| compound | space group | case | theory | remark | result | lab value |
|---|---|---|---|---|---|---|
| cubic Ni6FeCo | Fm-3m | - | PET-OMat-S (machine-learned potential) | - | ΔH_f -0.03 eV per atom | - |
| Mg6ZnS7 | R-3m | - | MACE-MPA-0 (machine-learned potential) | - | minimum optical phonon frequency ω_min at the Γ point (imaginary modes negative) 50.29 cm⁻¹ | - |
| rhombohedral BTaC2 | R3m | - | MACE-MPA-0 (machine-learned potential) | doubtful: it relaxed to a cell whose proportions differ from the given one's by over 8% | ΔH_f 0.47 eV per atom | - |
| HfTiS4 | P21/m | - | PBE | - | ΔH_f -1.41 eV per atom | - |
| AlN | P63/mmc | started as NiAs type | MACE-MPA-0 (machine-learned potential) | - | E − E_WZ 275.4 meV/atom | - |
| orthorhombic SnCo2Sm6 | Immm | - | PBE | - | ΔH_f -0.27 eV per atom | - |
| tetragonal AuNaB2Te4 | I422 | lattice fixed to that of NaAgB2Te4 | PBE | - | D(E) averaged from about 0.2 eV below to about 0.2 eV above E_F 0.240 states/eV per atom | - |
| rhombohedral Al3YO6 | R3 | - | LDA | - | electron band mass 0.44 m_0 | - |
| rhombohedral Hf2ZnCdO6 | R3 | - | PBEsol | - | lattice constant a 5.418 Å; c-axis length 14.33 Å; mass density 8.627 g/cc; mean distance to the closest neighbouring atom 2.053 Å | - |
| orthorhombic Sn2Cu3Ni3 | Pmm2 | applied [010]–[001] shear of +1.5% | PBE | - | D(E) averaged from about 0.2 eV below to about 0.2 eV above E_F 0.541 states/eV per atom; elastic strain energy 0.372 meV/atom; stress in shear 0.582 GPa | - |
| orthorhombic SnHf3O8 | Pmm2 | - | PBE | - | lattice constant a 3.572 Å; b-axis lattice constant 7.239 Å; c-axis length 5.313 Å; mass density 9.455 g/cc; mean distance to the closest neighbouring atom 2.048 Å | - |
| tetragonal NbP | I41md | uniaxial strain ∥ [001]: -1% | LDA | - | mean atomic volume 15.4 A^3/atom | - |
| rhombohedral NaKF2 | R-3m | applied [11-20]–[0001] shear of +2.25% | CHGNet 0.3.0 (machine-learned potential) | - | elastic strain energy 0.463 meV/atom; stress in shear 0.402 GPa | - |
| rock-salt YSb | Fm-3m | at 3 GPa | PW91 | - | mean atomic volume 28.5 A^3/atom | YSb (Fm-3m) at ambient pressure: volume 29.28 Å³/atom (diffraction) |
| orthorhombic NbTa2N3 | Pmc21 | (100) plane strained biaxially by +1.5% | PBE | - | longest N bond length in the first coordination shell 2.204 Å; strain perpendicular to the (100) plane -0.641 % | - |
| Ge | - | two-dimensional crystal | WC | - | work function 4.81 eV | - |
| orthorhombic TaZrGe2 | Pmm2 | - | MS2 | doubtful: it includes the strain energy of another functional's geometry | ΔH_f -0.38 eV per atom | - |
| trigonal Sn3S2Se4 | P-3m1 | 33% unlike-species pairs, P-3m1 ordering | TPSS | doubtful: it includes the strain energy of another functional's geometry | relative energy E_rel (reference: P3m1 ordering) 0.342 meV/atom | - |
| tetragonal CaBaF4 | P4/mmm | (001) plane strained biaxially by +3% | PBE | - | electron band mass 0.59 m_0 | - |
| cubic MoBaO3 | Pm-3m | at 20 gigapascals | PBE+SOC | - | mean atomic volume 12.2 A^3/atom | - |
| tetragonal GaIn3Te4 | I422 | (110)-plane biaxial strain: +3%, cell clamped out of plane | LDA | - | calculated E_g 0.00 eV | - |
| rhombohedral Co9WTa2 | R3m | uniaxial strain ∥ [0001]: -0.75% | PBEsol | - | mean atomic volume 11.3 A^3/atom | - |
| tetragonal Ga2NP | P-4m2 | uniaxial strain ∥ [100]: -1.2% | SCAN | - | mean atomic volume 15.4 A^3/atom | - |
| hexagonal Ga2NCl | P-6m2 | - | rev-vdW-DF2 | doubtful: the gap is so narrow that the bands may be inverted | direction-averaged hole mass m_h (harmonic mean) 1.542 m_0 | - |